Computed values

- HfTiNi₂W₂ in Imm2: MS1 (remark: doubtful: the cell and its end members may not have kept one structure) enthalpy of mixing ΔH_mix from the F4̄3m end members HfTiNi₄ and HfTiW₄ 162.0 meV per atom
- NaN₃ in I4/mcm: r2SCAN+D3(BJ)-ATM (remark: without LO-TO splitting) highest Γ-point phonon frequency 2131 cm^-1
- TlPF₆ in R3̄m, under biaxial strain of +1.6% in the (0001) plane: HSE06+BSE lowest direct exciton binding energy 1.560 eV, lowest optically allowed excitonic transition energy 6.083 eV, n(589 nm) with excitonic effects 1.641
- Sc3CoNi2 in P4/mmm: DFT-HSE06 near-Fermi-level density of states (DOS, window half-width ≈ 0.2 eV) 0.390 states/eV per atom, spin polarisation in the vicinity of the Fermi level 36.27 %, largest local magnetic moment (spin contribution) 1.543 μB
- FrTl₂NbS₄ in I4̄2m: DFT-r2SCAN volume 32.6 Å^3/atom
- Y₂Se₃ in R3̄c: DFT-PBEsol formation enthalpy -1.86 eV per atom
- BaIrZn3 in I4mm: DFT-r2SCAN formation enthalpy -0.22 eV per atom
- AgCNS in R3m: DFT-PBEsol (remark: without LO-TO splitting) highest Γ-point phonon frequency 2164 cm^-1; vs expt.: AgCNS (C2/c): highest zone-centre phonon = 2150 cm⁻¹ (powder, Raman)
- Cd₄SnSe₅ in I4/mmm, uniaxial strain ∥ [110]: +1%: DFT-r2SCAN cell parameter a 4.080 Å, lattice parameter c 28.68 Å, density 6.703 g/cc, avg. NN distance rNN 2.824 Å, shortest Sn nearest-neighbour distance 2.866 Å, maximum first-shell bond length around tin 2.933 Å
- MgZn₃S₃Te in P3m1: r2SCAN+D4 electron effective mass 0.19 m_0
- RhPdZnAl in P4mm, 12 GPa: N12 (remark: without LO-TO splitting) highest Γ-point phonon frequency 340 cm^-1
- D022 TiAl₃ in I4/mmm: DFT (LDA) formation enthalpy -0.43 eV per atom; vs expt.: formation enthalpy = -142.3 kJ/mol (γ)
- γ-GaSe in R3m, uniaxial strain ∥ [11̄00]: -2%: HSE06+D3 calculated minimum direct band gap 2.113 eV, total energy per atom referenced to zero strain 2.723 meV per atom, uniaxial stress σ (positive in tension) -1.948 GPa; vs expt.: unstrained GaSe (R3m): band gap = 2.0 eV
- YPd₄Ag in F4̄3m: GAM (remark: without LO-TO splitting) highest Γ-point phonon frequency 261 cm^-1
- Cd₂Hg₂Se₃S in C2: WC (remark: doubtful: it includes the strain energy of another functional's geometry) enthalpy of mixing ΔH_mix from the I4̄2d end members CdHgSe₂ and CdHgS₂ 2.425 meV per atom
- Ti4Te3Se in C2: DFT-HSE06 formation enthalpy -0.83 eV per atom
- In₃Ga₂AsP₄ in Imm2: HSEsol calculated Eg 1.31 eV
- rock-salt InN in Fm3̄m, uniaxial strain ∥ [110]: +1.5%: optB88-vdW minimum optical phonon frequency ω_min at the Γ point (imaginary modes negative) 233.8 cm^-1
- ordered Hg₀.₈Cd₀.₂S in R3m: DFT-PBEsol minimum optical phonon frequency ω_min at the Γ point (imaginary modes negative) 19.59 cm^-1, phonon thermal conductivity perpendicular to the c-axis at 300 K 1.588 W m-1 K-1
- wolframite-type ScTaO₄: DFT-HSE06 (remark: without LO-TO splitting) highest Γ-point phonon frequency 841 cm^-1
- SnPb₇Si₄ in P1: DFT-PBEsol volume 29.9 Å^3/atom
- rock-salt LaO in Fm-3m, +3% biaxial strain in the (001) plane: DFT-r2SCAN basal-plane ρλ 9.206 10⁻¹⁶ Ω m², ρλ along the c-axis 8.649 10⁻¹⁶ Ω m², total energy per atom referenced to zero strain 24.71 meV per atom, mean in-plane stress σ∥ (positive = tensile) 7.218 GPa
- SrCu₂ in Fd3̄m: PET-MAD-S 1.6 (machine-learned potential) G_Hill 16.01 GPa, polycrystalline Young's modulus (Hill) 43.75 GPa, single-crystal elastic constant C11 72.44 GPa, single-crystal elastic constant C12 45.66 GPa, single-crystal elastic constant C44 18.04 GPa, Hill-averaged Poisson ratio 0.366
- TiPb₂O₆ in P3̄1m: DFT-r2SCAN volume 12.3 Å^3/atom